Nb3MoO8 (space group Cmmm), -1% biaxial strain in the (100) plane | DFT (PBEsol) (remark: doubtful) | volume per atom: 11 Å³/atom
wurtzite InP (space group P63mc) | PET-MAD-S 1.6 (machine-learned potential) | K_0: 65 GPa; vs expt.: InP (F-43m): bulk modulus = 71 GPa (from measured elastic constants)
AlCuLi2As2 (space group No. 160) | DFT (PBE) | average DOS within approximately ±0.2 eV of the Fermi level: 0.060 states/eV per atom
B2NP (space group No. 156), biaxial ε_∥ = +1%, (11-20) plane | DFT (PBE) | calculated band-gap energy: 0.4 eV
ordered Hf0.5Zr0.5O2 (space group No. 119) | GW (G0W0 from PBEsol) | calculated lowest direct band-gap energy E_dir: 6.238 eV
In2GaAs2Sb (space group P-3m1), -2.4% biaxial strain in the (0001) plane | DFT (PBE) | lowest zone-center optical phonon frequency (negative if imaginary): 53.65 cm^-1
Al3P2As (space group No. 8) | optB86b-vdW | hole effective mass (harmonic mean over directions): 0.315 m₀
PbZnCl6 (space group No. 148) | DFT (PBE) | ρ: 3.901 g cm⁻³ | nearest-neighbor distance averaged over all atoms: 2.501 Å | unit cell dimension a: 6.442 Å | c: 17.24 Å | mean distance between the lead site and the 6 closest atoms: 2.613 Å
Hf2VCN2 (space group Imm2), -1.5% biaxial strain in the (010) plane | r2SCAN meta-GGA (remark: not the ground state; doubtful) | unit cell dimension a: 3.092 Å | unit-cell edge length b: 4.491 Å | c: 9.256 Å | ρ: 11.58 g cm⁻³ | nearest-neighbor distance averaged over all atoms: 2.146 Å | minimum distance from Hf to its nearest neighbors: 2.163 Å
Hf3TiO8 (space group Immm), +2.25% biaxial strain in the (001) plane, other dimensions held | DFT (PBEsol) | nearest-neighbor distance averaged over all atoms: 2.045 Å | minimum distance from Ti to its nearest neighbors: 1.987 Å | distance from Ti to its farthest first-shell neighbor: 2.077 Å
Ti3SrBa2O9 (space group No. 99), biaxial ε_∥ = -2.4%, (001) plane | PET-OMAD-S (machine-learned potential) | volume per atom: 12 Å³/atom
hcp titanium, +4.5% strain applied along the [11-20] axis | MEAM (force field) | strain-induced change in total energy: 12.20 meV atom⁻¹ | σ_uniaxial (tensile > 0): 5.035 GPa
CuNi2Co5 (space group No. 156) | EAM (force field) | volume per atom: 11 Å³/atom
ScLuSi2O7 (space group No. 5), under 8 GPa pressure | r²SCANh | calculated band-gap energy: 6.5 eV
aluminum orthophosphate (space group No. 82) | MACE-MPA-0 (machine-learned potential) | K_0: 23 GPa; vs expt.: AlPO4 (berlinite, P3121): bulk modulus = 36 GPa (single crystal, isothermal, pressure derivative assumed 4, static compression)
GeGa2S4 (space group No. 119) | MACE-MPA-0 (machine-learned potential) | formation energy: -0.3 eV atom⁻¹